First-principles data

Within HSE06, ScTi2N2 (space group Immm) is found to have an electronic density of states near the Fermi level (within about 0.2 eV) of 0.356 states/eV per atom.

Within r2SCAN, Co2Cu5 (space group Immm) is found to have an electronic density of states near the Fermi level (within about 0.2 eV) of 0.517 states/eV per atom, a spin polarization ratio near the Fermi energy of -48.50 % and a highest spin moment of any atom of 1.941 μ_B.

In experiments on MgHoSn (I4/mmm), the ordered moment is 9.86 μB (for Ho, 2 K, neutron powder diffraction). MgHoSn (space group I4/mmm) was studied in HSE06, where its electronic density of states near the Fermi level (within about 0.2 eV) equals 0.289 states/eV per atom, its spin polarization ratio near the Fermi energy equals 4.15 % and its highest spin moment of any atom equals 4.077 μ_B.

The (110) surface plane of Ti3SiO (space group Cmcm) (film 11.9 angstroms in thickness) was studied in r2SCAN, where its electronic density of states near the Fermi level (within about 0.2 eV) equals 0.572 states/eV per atom.